DFT results

At the LDA level, a (100) slab of Mo1 N1 Ti1 in I4̄m2 (thickness t = 4.2 Å) shows a density of states within about 0.2 eV of the Fermi level of 0.732 states/eV per atom.
According to r²SCAN, a (010) slab of Al1 Ga1 O3 in Cc (thickness t = 8.4 Å) has an electron affinity of 3.67 eV.
At the LDA level, a neutral Cu interstitial in SnGe in P3m1 (24-atom cell, Ge-rich) shows a defect formation energy of 1.56 eV.
According to TPSS, a neutral Se vacancy defect (site 3 of 5) in Nb2 Se5 Te3 W2 in P3m1 (36-atom cell, μ_i = μ_i(pure element)) (remark: doubtful: it includes the strain energy of another functional's geometry) has a defect formation energy of 3.53 eV.
At the LDA level, the (11-20) surface of KNaGe7 in P3m1 (12.6 Å film) shows a work function of 2.79 eV.
At the GGA-PBE level, Pt3TeS3Se2 in Cm (remark: doubtful) shows a density of states within about 0.4 eV of the Fermi level of 0.223 states/eV per atom.
At the optB86b-vdW level, the (110) surface of cristobalite-like GeSe2 in I-42d (6.1 Å film) (remark: doubtful: it includes the strain energy of another functional's geometry) shows a surface energy of 0.63 J/m2.
At the HSE06@PBE level, In2O3 in Pbcn shows a calculated smallest direct gap of 2.416 eV. In the lab, In2O3 (cubic, Ia-3) shows a band gap of 2.8 eV.
According to LDA, a (112̄0) slab of wurtzite ZnTe in P6₃mc (thickness t = 8.7 Å) has a calculated band gap of 1.91 eV. In experiments on ZnTe (P63mc), the optical gap is 3.13 eV (nanostructure, 1.5 nm, (11-20) face, UV-Vis absorption).
According to HSE, Ga2 In1 P3 in P6₃mc has a calculated widest gap near the Fermi level of 1.757 eV and a calculated gap between filled and empty levels of 1.757 eV.
At the GGA-PBE level, a (112̄0) slab of CuPt-ordered InGaAs₂ in R3m (thickness t = 6.2 Å) shows a calculated smallest direct gap of 0.728 eV. In the lab, Ga0.5In0.5As (alloy, F-43m) shows a band gap of 0.72 eV (polycrystal, 300 K, direct, n = 5e16 to 2.5e18 cm-3, photoconductivity).
According to GGA-PBEsol, a neutral Sc vacancy defect in Cu2 Sc1 Zr1 in P4/mmm (32 atoms/cell) has a density of states within about 0.4 eV of the Fermi level of 0.991 states/eV per atom.
At the HSE06@PBE level, a neutral O vacancy defect in Mg1 O1 in I4/mmm ((001)-oriented, in-plane biaxial strain of -1.2%, supercell size 32 atoms) shows a calculated widest gap near the Fermi level of 4.061 eV and a calculated gap between filled and empty levels of 4.061 eV. Experiment gives undoped Mg1 O1 (Fm-3m) a band gap of 8.0 eV (probably optical gap).
At the GGA-PBE level, the (010) surface of LaTaO4 in Cmc21 (7.5 Å film) shows an electron affinity of 3.02 eV.
At the LDA level, a (001) slab of Al2 Cu3 in C2/m (thickness t = 10.3 Å) (remark: doubtful: it includes the strain energy of another functional's geometry) shows a surface energy of 1.57 J/m2.
At the B3LYP+D3(BJ) level, As4 Cd1 In2 Se1 Tl2 in R3m shows a calculated band gap of 0.00 eV.
At the GGA-PBEsol level, Pt2 Se1 Te3 in Cm shows a shortest distance between two atoms of 2.576 Å.
At the GGA-PBEsol level, an As-on-Se substitution in Pb4 S3 Se1 in R3̄m (1 out of 4) shows a calculated gap between filled and empty levels of 0.000 eV.
According to LDA, ScGaYAlN4 in Pm has a calculated band gap of 1.87 eV.
At the HSE06@PBE level, the (0001) surface of alpha-Ga2O3 in R-3c (13.5 Å film) shows a calculated smallest direct gap of 4.557 eV. As measured, bulk Ga2O3 (corundum, R-3c) has a smallest direct gap of 5.32 eV.
At the PBE+D3(BJ) level, a sheet of rhombohedral Sb2Se3 in R-3m (2 layers) shows a cleavage energy of 0.43 J/m2.
At the r²SCAN level, a (010) slab of Nb2 O8 Ta1 W1 in Cmm2 (thickness t = 10.5 Å) (remark: doubtful: it includes the strain energy of another functional's geometry) shows a surface energy of 1.42 J/m2.
According to PET-OMat-S+D3(BJ) (machine-learned potential), Sr3InN3 in P63/m has a volume of 20.3 Å³/atom.
According to HSE06@PBE, a two-dimensional (2D) nanosheet of Ga1 S1 in R3̄m (number of layers: 4) has an ionization energy of 6.15 eV. Experimentally, Ga1 S1 (P63/mmc) has an ionisation energy of 6.5 eV.